Computed values

Compound	Symmetry	Case	lab value	Method	Result
tetragonal ZrOS	P4/nmm	+1.5% biaxial strain in the (001) plane	-	LDA	average electron effective mass 0.41 m0
ordered GaSe$_{0.25}$S$_{0.75}$	P3m1	-	-	r2SCAN+D3(BJ)	average electron effective mass 0.54 m0
CsSnIBr$_{2}$	P4/mmm	uniaxial strain ∥ [110]: +2%	unstrained CsSnIBr2 (alloy, Pm-3m): band gap 1.65 eV (optical absorption onset)	B3LYP	calculated direct gap E$_{g}$,dir 1.563 eV
Ca$_{4}$BiAs	I4mm	under an applied pressure of 0.5 GPa	-	PBEsol	relative volume change -1.318 %
CaGa$_{2}$P$_{2}$	P6$_{3}$/mmc	+2.4% (0001) biaxial strain	-	PBE+D3	E$_{strain}$ 11.39 meV atom⁻¹; average in-plane stress (tensile positive) 3.405 GPa
Tl$_{2}$OsCl$_{3}$Br$_{3}$	Fmm2	+2.4% (001) biaxial strain	-	PBEsol	distance from Os to its farthest first-shell neighbor 2.470 Å; out-of-plane strain normal to (001) -2.857 %
Ti$_{2}$HgC$_{2}$	P4mm	-	-	PBE	ΔE$_{f}$ -0.01 eV/atom
GaAl$_{2}$Sb$_{3}$	P3m1	-	-	PBE	cell volume per atom 30.2 Å³ per atom